Within DFT (PBE), TaY₃O₇ (space group Cmcm) (+1% biaxial strain in the (001) plane) is found to have a length of lattice vector a of 7.529 Å, a lattice constant b of 10.65 Å, a lattice parameter c of 7.460 Å, a crystal density of 6.213 g/cm^3, an average nearest-neighbor distance of 2.112 Å and a shortest Y–neighbor distance in the first coordination shell of 2.214 Å. Within DFT (PBEsol), TaNb2WO8 (space group Cmm2) is found to have a length of lattice vector a of 6.944 Å, a lattice constant b of 6.975 Å, a lattice parameter c of 5.706 Å, a crystal density of 8.154 g/cm^3 and an average nearest-neighbor distance of 2.001 Å. Within r2SCAN meta-GGA, Mo₇WN₈ (space group P3m1) (+0.5% biaxial strain in the (0001) plane) is found to have a length of lattice vector a of 5.767 Å, a lattice parameter c of 5.625 Å, a crystal density of 9.917 g/cm^3, an average nearest-neighbor distance of 2.142 Å, a shortest N–neighbor distance in the first coordination shell of 2.115 Å and a longest N–neighbour distance in the first coordination sphere of 2.226 Å. Within PBE+D3(BJ), WNbS₄ (space group Cm) (+2.4% biaxial strain in the (100) plane) is found to have a length of lattice vector a of 11.83 Å, a lattice constant b of 3.308 Å, a lattice parameter c of 5.746 Å, a crystal density of 6.064 g/cm^3, an average nearest-neighbor distance of 2.431 Å and a shortest S–neighbor distance in the first coordination shell of 2.418 Å. Pb₅Se₂Te₃ (space group C2/m) (-0.5% biaxial strain in the (001) plane) was studied in DFT (PBEsol), where its length of lattice vector a equals 14.02 Å, its lattice constant b equals 6.296 Å, its lattice parameter c equals 9.975 Å, its crystal density equals 8.386 g/cm^3, its average nearest-neighbor distance equals 3.079 Å and its shortest Te–neighbor distance in the first coordination shell equals 3.148 Å. Within DFT (PBEsol), WMoO6 (space group I4/mmm) is found to have a length of lattice vector a of 5.369 Å, a lattice parameter c of 15.22 Å, a crystal density of 5.689 g/cm^3, an average nearest-neighbor distance of 1.876 Å, a shortest O–neighbor distance in the first coordination shell of 1.856 Å and a longest O–neighbour distance in the first coordination sphere of 1.956 Å. KBBF (Be₂KBO₃F₂) (-1.5% biaxial strain in the (0001) plane) was studied in DFT (PBE), where its length of lattice vector a equals 4.392 Å, its lattice parameter c equals 19.81 Å, its crystal density equals 2.318 g/cm^3, its average nearest-neighbor distance equals 1.607 Å, its shortest Be–neighbor distance in the first coordination shell equals 1.549 Å and its longest Be–neighbour distance in the first coordination sphere equals 1.626 Å. Experimentally, unstrained Be2KBO3F2 (R32) has a = 4.427, c = 18.744 Å (diffraction) and a density of 2.4 g/cm³ (single crystal). ScInO3 (space group R-3) (-0.5% biaxial strain in the (0001) plane) was studied in DFT (PBEsol), where its length of lattice vector a equals 5.429 Å, its lattice parameter c equals 15.26 Å, its crystal density equals 5.313 g/cm^3, its average nearest-neighbor distance equals 2.063 Å, its shortest In–neighbor distance in the first coordination shell equals 2.178 Å and its longest In–neighbour distance in the first coordination sphere equals 2.182 Å. TiZrHf₂O₈ (space group P-42m) was studied in DFT-LDA, where its length of lattice vector a equals 4.986 Å, its lattice parameter c equals 5.000 Å, its crystal density equals 8.337 g/cm^3 and its average nearest-neighbor distance equals 1.977 Å. Within DFT (PBE), IrCoMo₆ (space group Pm-3) is found to have a length of lattice vector a of 4.944 Å, a crystal density of 11.36 g/cm^3, an average nearest-neighbor distance of 2.517 Å, a shortest Ir–neighbor distance in the first coordination shell of 2.772 Å and a longest Ir–neighbour distance in the first coordination sphere of 2.772 Å. Within DFT (PBEsol), TaVO₄ (space group I-4m2) (spins alternating (110) planes) is found to have a length of lattice vector a of 3.902 Å, a lattice parameter c of 9.303 Å, a crystal density of 6.937 g/cm^3 and an average nearest-neighbor distance of 1.975 Å. Within DFT (PBE), SnCd₂Mn₂ (space group P-4) is found to have a length of lattice vector a of 6.700 Å and a lattice parameter c of 9.300 Å. Within DFT (PBEsol), SnFeMo (space group P6₃/mmc) (-3% biaxial strain in the (0001) plane) is found to have a length of lattice vector a of 4.329 Å, a lattice parameter c of 5.444 Å, a crystal density of 10.17 g/cm^3, an average nearest-neighbor distance of 2.574 Å, a shortest Mo–neighbor distance in the first coordination shell of 2.722 Å and a longest Mo–neighbour distance in the first coordination sphere of 2.846 Å. V₂Nb₂Ta₂C₅N (space group Pm) (+2% biaxial strain in the (001) plane) was studied in DFT (PBEsol), where its length of lattice vector a equals 5.136 Å, its lattice constant b equals 5.947 Å, its lattice parameter c equals 4.987 Å, its crystal density equals 9.074 g/cm^3, its average nearest-neighbor distance equals 2.087 Å and its shortest Nb–neighbor distance in the first coordination shell equals 2.154 Å. Within DFT (PBEsol), BaSrTi₂O₆ (BST50) (space group Pm) (at 6 GPa) (remark: doubtful: the cell may not be fully relaxed) is found to have a length of lattice vector a of 3.898 Å, a lattice constant b of 3.896 Å, a lattice parameter c of 7.789 Å, an average nearest-neighbor distance of 2.076 Å, a shortest Sr–neighbor distance in the first coordination shell of 2.673 Å and a longest Sr–neighbour distance in the first coordination sphere of 2.783 Å. Al₂In₅P₂As₅ (space group R3m) (+2% uniaxial strain along [0001]) was studied in DFT (PBEsol), where its length of lattice vector a equals 4.162 Å, its lattice parameter c equals 73.18 Å, its crystal density equals 4.832 g/cm^3, its average nearest-neighbor distance equals 2.548 Å, its shortest As–neighbor distance in the first coordination shell equals 2.475 Å and its longest As–neighbour distance in the first coordination sphere equals 2.671 Å.